| crystal | space group | system | functional | remark | volume [Å³ per atom] | observed |
|---|---|---|---|---|---|---|
| cubic RuTeTi | F4̄3m | - | PET-OMat-S+D3(BJ) (machine-learned potential) | - | 19 | - |
| MgMo2Se4 | Fd-3m | - | HSE06 | not the ground state | 24 | - |
| orthorhombic Ag₂CdS₂SiTe₂ | Fmm2 | - | HISS+SOC | - | 27 | - |
| tetragonal LuSnTi | P4/nmm | - | LDA | - | 22 | - |
| Be2Cd3STe4 | Imm2 | at 8 GPa | MACE-MPA-0+D3(BJ) (machine-learned potential) | - | 24 | - |
| tetragonal Br₅Cs₂ITh | I4mm | uniaxial strain ∥ [100]: -1.6% | PET-MAD-S 1.6 (machine-learned potential) | - | 41 | - |
| monoclinic As₃PSi₂Sr₂ | C2 | - | HISS | - | 25 | - |
| triclinic Bi₃Ge₂O₁₀Sb | P1 | - | MACE-MPA-0 (machine-learned potential) | - | 15 | - |
| HfZr2SiC4 | P3m1 | +1.5% biaxial strain in the (11-20) plane | LDA | - | 14 | - |
| monoclinic AsMg₃P₇Sr₂ | Cm | - | PET-OMAD-S (machine-learned potential) | - | 21 | - |
| rhombohedral PtSe | R3m | +1% equibiaxial strain in (0001) | r²SCAN | - | 19 | - |
| ZrTiSe4 | P2/m | -1.5% biaxial strain in the (100) plane | rVV10 | - | 24 | unstrained ZrTiSe4 (P2/m): volume 23.13 Å³/atom (diffraction) |
| trigonal selenium | - | uniaxial strain ∥ [11̄00]: -0.75% | HSE06+D3 | - | 29 | unstrained Se (P3121): volume 26.10 Å³/atom (diffraction) |
| tetragonal Ag₄Ga₂La | I4/mmm | - | r²SCAN | - | 19 | - |
| cubic Al₆CuRu | Fm3̄m | - | PBEsol | - | 14 | - |
| tetragonal AlAs₂Ga₂P | I4̄m2 | uniaxial strain ∥ [100]: +3% | GFN1-xTB (tight binding) | - | 23 | - |
| 3R-silver indium oxide | - | uniaxial strain ∥ [11̄00]: +2.4% | LDA | - | 15 | unstrained AgInO2 (R-3m): volume 14.63 Å³/atom (diffraction) |
| tetragonal AgBaGa₃ | I4mm | +0.8% equibiaxial strain in (001) | r2SCAN+D3(BJ) | - | 23 | - |
| orthorhombic Se₄Si₃ | Pbam | uniaxial strain ∥ [010]: +1.6% | r²SCAN | - | 23 | - |
| orthorhombic Ga₂In₄P₃Sb₃ | Pmm2 | - | HISS | - | 28 | - |
| orthorhombic Au₄Cs₂KRbSe₄ | Imm2 | - | mBEEF | - | 37 | - |
| β-indium monoselenide | P6₃/mmc | uniaxial strain ∥ [11̄00]: +2% | optB88-vdW | - | 31 | - |
| monoclinic Ag₂In₂SeTe₃ | C2 | - | PET-OMAD-S (machine-learned potential) | - | 32 | - |
| VCu | P4/mmm | - | TM | - | 12 | - |